ordered Ga0.5Al0.5As (space group Cm, #8); PBE; a 17.69 angstrom; unit cell dimension b 4.072 angstrom; cell length c 8.144 angstrom; conventional unit cell angle β 103.3 °
Mo3S7SeW (space group P3m1, #156); PBE+D3(BJ); a 3.165 angstrom; cell length c 24.37 angstrom
ZnSiN2 (zinc silicon nitride) (space group Cm, #8), Au_Zn, ε_biaxial = +3%, strain plane (11-20) in the ordered-cell basis, Au doping level 25%; PBE; a 5.482 angstrom; unit cell dimension b 3.018 angstrom; cell length c 5.429 angstrom; ⟨dNN⟩ (dopant site, 4-fold coordination) 2.201 angstrom; relative change in volume per atom -0.237 %
rock-salt columbium carbide (space group Fm-3m, #225), Cl_C, doped with 25% chlorine; r2SCAN; a 4.643 angstrom; ⟨dNN⟩ (dopant site, 6-fold coordination) 2.378 angstrom; relative change in volume per atom 11.23 %
HgPbS2 (space group R3m, #160); r2SCAN; a 4.104 angstrom; cell length c 22.60 angstrom; ρ 7.133 g/cm³; average nearest-neighbor distance 2.617 angstrom; shortest interatomic distance 2.542 angstrom
ordered Mg0.5Zn0.5O (space group P3m1, #156), Ga_Zn (site 2 of 2), doped with 25% gallium; PBEsol; a 3.291 angstrom; cell length c 10.29 angstrom; ⟨dNN⟩ (dopant site, 4-fold coordination) 1.987 angstrom; relative change in volume per atom 1.705 %
InAlP2 (space group P3m1); PBEsol; a 3.999 angstrom; cell length c 6.585 angstrom; ρ 3.710 g/cm³; average nearest-neighbor distance 2.411 angstrom; avg. distance from In to its 4 NNs 2.511 angstrom
Ga3SeTe2 (space group Cm, #8); PBE+D3(BJ); a 16.87 angstrom; unit cell dimension b 4.009 angstrom; cell length c 10.24 angstrom; conventional unit cell angle β 103.6 °
MnPtSb (space group F-43m), Sn substituting for Sb, 1 in 8; PBE; a 6.220 angstrom; ⟨dNN⟩ (dopant site, 4-fold coordination) 2.712 angstrom; relative change in volume per atom -0.347 %
Al5PAs4 (space group Cm), Sn substituting for As (site 2 of 2), 1 in 12; PBE; a 7.011 angstrom; unit cell dimension b 20.29 angstrom; cell length c 4.040 angstrom; ⟨dNN⟩ (dopant site, 4-fold coordination) 2.627 angstrom; relative change in volume per atom 1.926 %
Hf2Ti5N7 (space group P-1); PBEsol; a 3.045 angstrom; unit cell dimension b 6.817 angstrom; cell length c 7.462 angstrom
GaAl6 (space group R-3m), Ge substituting for Al (site 2 of 3), 1 in 24; PBEsol; a 2.865 angstrom; cell length c 48.40 angstrom; ⟨dNN⟩ (dopant site, 12-fold coordination) 2.862 angstrom; relative change in volume per atom 0.323 %
Ga2AlBAs4 (space group P3m1), Cd substituting for Al, 1 in 9; PBEsol; a 3.832 angstrom; cell length c 12.87 angstrom; ⟨dNN⟩ (dopant site, 4-fold coordination) 2.529 angstrom; relative change in volume per atom 0.260 %
beta-As2BaZn2 (space group I4/mmm, #139); PBEsol; a 4.082 angstrom; cell length c 13.32 angstrom [measured: a = 4.12, c = 13.578 Å (powder, XRD)]
Ge2MoSi2W (space group Amm2, #38), Hf_W, doped with 25% hafnium; PBE; a 4.668 angstrom; unit cell dimension b 4.674 angstrom; cell length c 8.154 angstrom; ⟨dNN⟩ (dopant site, 10-fold coordination) 2.745 angstrom; relative change in volume per atom 2.183 %
C2GeSi2Sn (space group P3m1, #156); PBE; a 3.524 angstrom; cell length c 8.818 angstrom